Calculated properties

Compound & Space group & Case & Method & Remark & Result & measured \\
\hline
CsCl-type MgPd & - & - & LDA & doubtful: the k-mesh, or the interpolation on it, may be too coarse & electronic DOS in a window of about ±0.2 eV centered on the Fermi energy 0.444 states/eV per atom; average Fermi velocity 7.775 10⁵ m/s & - \\
AlAg & P4/nmm & on the lattice of TiAg & PBEsol & - & electronic DOS in a window of about ±0.2 eV centered on the Fermi energy 0.392 states/eV per atom; average Fermi velocity 8.901 10⁵ m/s & - \\
gold & - & - & PBEsol & - & electronic DOS in a window of about ±0.2 eV centered on the Fermi energy 0.284 states/eV per atom; average Fermi velocity 13.34 10⁵ m/s; isotropically averaged Drude plasma energy 8.938 eV; mean ρ$_{0}$ × λ over crystal directions 8.348 10⁻¹⁶ Ω m² & plasma energy 8.7 eV \\
molybdenum monophosphide & P$\bar{6}$m2 & -0.5% uniaxial strain along [11-20] & PBE & - & electronic DOS in a window of about ±0.2 eV centered on the Fermi energy 0.401 states/eV per atom; average Fermi velocity 6.070 10⁵ m/s; isotropically averaged Drude plasma energy 5.411 eV; mean ρ$_{0}$ × λ over crystal directions 11.27 10⁻¹⁶ Ω m²; E$_{strained}$ − E$_{unstrained}$ 0.307 meV per atom; σ (uniaxial, tension positive) -1.389 GPa & - \\
Hf$_{2}$CB & R$\bar{3}$m & on the lattice of Hf2CN & PBE & - & electronic DOS in a window of about ±0.2 eV centered on the Fermi energy 0.389 states/eV per atom; average Fermi velocity 6.100 10⁵ m/s & - \\
ScAg$_{2}$ & I4/mmm & on the lattice of ScCu2 & r2SCAN & - & electronic DOS in a window of about ±0.2 eV centered on the Fermi energy 0.298 states/eV per atom; average Fermi velocity 6.035 10⁵ m/s & - \\
BaBi$_{3}$ & Pm$\bar{3}$m & - & PBEsol & doubtful & electronic DOS in a window of about ±0.2 eV centered on the Fermi energy 0.558 states/eV per atom; average Fermi velocity 8.225 10⁵ m/s & - \\
LaPd2Ga2 & I4/mmm & - & r2SCAN & - & electronic DOS in a window of about ±0.2 eV centered on the Fermi energy 0.749 states/eV per atom & - \\
rocksalt titanium(IV) carbide & - & +1.6% biaxial strain in the (110) plane, other dimensions held & rVV10 & - & electronic DOS in a window of about ±0.2 eV centered on the Fermi energy 0.156 states/eV per atom; average Fermi velocity 5.487 10⁵ m/s; isotropically averaged Drude plasma energy 3.516 eV; mean ρ$_{0}$ × λ over crystal directions 23.91 10⁻¹⁶ Ω m²; E$_{strained}$ − E$_{unstrained}$ 9.186 meV per atom; average in-plane stress (tensile positive) 8.850 GPa & - \\
alpha-hafnium metal & - & +3% shear strain between [0001] and [11-20] & PBE+SOC & - & electronic DOS in a window of about ±0.2 eV centered on the Fermi energy 0.812 states/eV per atom; average Fermi velocity 3.703 10⁵ m/s & - \\
PdTe2 & P-3m1 & at 2 GPa & PBE & - & electronic DOS in a window of about ±0.2 eV centered on the Fermi energy 0.498 states/eV per atom; average Fermi velocity 6.551 10⁵ m/s & - \\
nickeline (nickel monoarsenide) & - & - & PBE & - & electronic DOS in a window of about ±0.2 eV centered on the Fermi energy 0.543 states/eV per atom; average Fermi velocity 5.794 10⁵ m/s & - \\
AlB2-type scandium diboride & - & -0.8% biaxial strain in the (10-10) plane & r2SCAN & - & electronic DOS in a window of about ±0.2 eV centered on the Fermi energy 0.276 states/eV per atom; average Fermi velocity 6.349 10⁵ m/s; isotropically averaged Drude plasma energy 5.590 eV; mean ρ$_{0}$ × λ over crystal directions 10.61 10⁻¹⁶ Ω m²; E$_{strained}$ − E$_{unstrained}$ 2.088 meV per atom; average in-plane stress (tensile positive) -4.213 GPa & - \\
Y$_{2}$B & R$\bar{3}$m & - & LDA & - & electronic DOS in a window of about ±0.2 eV centered on the Fermi energy 1.745 states/eV per atom; average Fermi velocity 1.875 10⁵ m/s; isotropically averaged Drude plasma energy 3.193 eV; intraband plasma energy for polarisation parallel to the basal plane 3.465 eV; ω$_{p}$ ∥ c 2.565 eV; mean ρ$_{0}$ × λ over crystal directions 10.92 10⁻¹⁶ Ω m² & - \\
LaNiBN & P4/nmm & - & r2SCAN & - & electronic DOS in a window of about ±0.2 eV centered on the Fermi energy 0.434 states/eV per atom & - \\
CaPd$_{2}$As$_{2}$ & I4/mmm & - & revTPSS & - & electronic DOS in a window of about ±0.2 eV centered on the Fermi energy 0.359 states/eV per atom & - \\
antifluorite dimagnesium stannide & Fm$\bar{3}$m & at 0.5 GPa & LDA & - & electronic DOS in a window of about ±0.2 eV centered on the Fermi energy 0.070 states/eV per atom & - \\
InBSb$_{2}$ & P$\bar{4}$m2 & - & PBEsol & doubtful & electronic DOS in a window of about ±0.2 eV centered on the Fermi energy 0.126 states/eV per atom & - \\
B2 nickel monoaluminide & - & - & LDA & - & electronic DOS in a window of about ±0.2 eV centered on the Fermi energy 0.397 states/eV per atom; average Fermi velocity 7.592 10⁵ m/s; polycrystalline shear modulus in the Voigt-Reuss-Hill approximation 82.89 GPa; modulus of elasticity (Hill average) 216.4 GPa; elastic constant C$_{11}$ 239.4 GPa; elastic constant C$_{12}$ 157.8 GPa & shear modulus 71.5 GPa (B2, 298 K), Young's modulus 188 GPa, C11 212 GPa (B2, single crystal, 298 K), C12 135.4 GPa (single crystal) \\
Cu$_{2}$MoRu & P4/mmm & - & PBEsol & - & electronic DOS in a window of about ±0.2 eV centered on the Fermi energy 0.721 states/eV per atom; average Fermi velocity 3.550 10⁵ m/s; polycrystalline shear modulus in the Voigt-Reuss-Hill approximation 77.30 GPa; modulus of elasticity (Hill average) 208.9 GPa; elastic constant C$_{11}$ 330.6 GPa; elastic constant C$_{12}$ 219.7 GPa & - \\
TiNb$_{2}$N$_{3}$ & P$\bar{6}$m2 & - & LDA & - & electronic DOS in a window of about ±0.2 eV centered on the Fermi energy 0.380 states/eV per atom & - \\
B1 hafnium(IV) carbide & - & +0.5% biaxial strain in the (110) plane & PBE & - & electronic DOS in a window of about ±0.2 eV centered on the Fermi energy 0.142 states/eV per atom; isotropically averaged Drude plasma energy 3.523 eV; mean ρ$_{0}$ × λ over crystal directions 27.71 10⁻¹⁶ Ω m²; E$_{strained}$ − E$_{unstrained}$ 1.025 meV per atom; average in-plane stress (tensile positive) 2.670 GPa & - \\
HfTaCN & P4/mmm & - & PBE & - & electronic DOS in a window of about ±0.2 eV centered on the Fermi energy 0.319 states/eV per atom; average Fermi velocity 9.004 10⁵ m/s & - \\
α-ThSi2-type lanthanum disilicide & I4$_{1}$/amd & - & PBE & - & electronic DOS in a window of about ±0.2 eV centered on the Fermi energy 0.499 states/eV per atom & - \\